Computed values

We ran r2SCAN+rVV10 on PbGa2Br4 (Cmmm) and found that its cell volume per atom is 33.4 Å³ per atom. When cadmium metaarsenate (P-31m) is calculated with DFT (r2SCAN), the density is 5.97 g cm⁻³, the energy above the lowest-energy combination of other phases is -65 meV atom⁻¹ and the cohesive energy is 4.06 eV atom⁻¹. When the (11-2) surface of Mn3Ga4 (C2/m) is calculated with DFT (r2SCAN), the surface energy γ is 1.04 J/m2. We ran DFT (r2SCAN) on Cr3Si-type Nb3Rh and found that its cell volume per atom is 17.1 Å³ per atom. Measurements on it find a volume of 16.73 Å³/atom (diffraction). We ran r2SCAN+rVV10 on the (010) surface of silicon monoselenide (Cmc21) and found that its E_vac − E_VBM is 4.96 eV. When the (110) surface of Ta2VO6 (P42/mnm) is calculated with DFT (r2SCAN), the surface energy γ is 1.15 J/m2. We ran derived from r2SCAN and from the RPA on formation and cohesion (on r2SCAN's orbitals) on CaC2-type lanthanum dicarbide and found that its ΔEf(RPA) − ΔEf(DFT) is 0.042 eV atom⁻¹. When alpha-quartz silica is calculated with hybrid DFT (HSE06), the calculated minimum direct energy gap is 8.15 eV. Experiment gives SiO2 (P42/mnm) an optical gap of 8.75 eV (single crystal, 290 K, optical absorption threshold). We ran DFT (r2SCAN) on the (100) surface of YReFe11 (Imm2) and found that its electron work function is 3.93 eV. When Bi7Ta3O18 (P1) is calculated with DFT (r2SCAN), the compression modulus is 83 GPa. When HfCo2B2 (I4/mmm) is calculated with DFT (r2SCAN), the shear modulus is 181 GPa and the Young's modulus (Y) is 441 GPa. We ran DFT (r2SCAN) on Li4AgF5 (C2/m) and found that its magnetic moment per atom is 0.00 μB/atom. When ZrMn4Ni15 (P4/mmm) is calculated with DFT (r2SCAN) (remark: the magnetic order is undecided), the magnetic moment per atom is 1.11 μB/atom. When ZnSnSbP (I212121) is calculated with hybrid DFT (HSE06), the calculated minimum direct energy gap is 0.51 eV and the bandgap calculated with spin–orbit coupling (SOC) is 0.38 eV. We ran r2SCAN+U on NaCu3F7 (C2/c) and found that its density is 4.42 g cm⁻³ and its energy above the lowest-energy combination of other phases is 5 meV atom⁻¹. When iron diboride (Pnma) is calculated with hybrid DFT (HSE06), the calculated band-gap energy is 1.17 eV.